According to PBE, 2H delafossite copper indium oxide has a cell volume per atom of 14.2 Å^3/atom. Experimentally, CuInO2 (R-3m) has a volume of 13.60 Å³/atom (diffraction). At the r2SCAN level, InGaAl2O6 in R3 (-1% uniaxial strain along [0001]) shows a cell volume per atom of 9.7 Å^3/atom. At the PBEsol level, Co2Ge in P63/mmc (at 16 GPa) shows a cell volume per atom of 10.4 Å^3/atom. According to PET-OMat-S (machine-learned potential), trigonal Ag1 C4 Cs4 Rh1 in P-3m1 has a cell volume per atom of 30.5 Å^3/atom.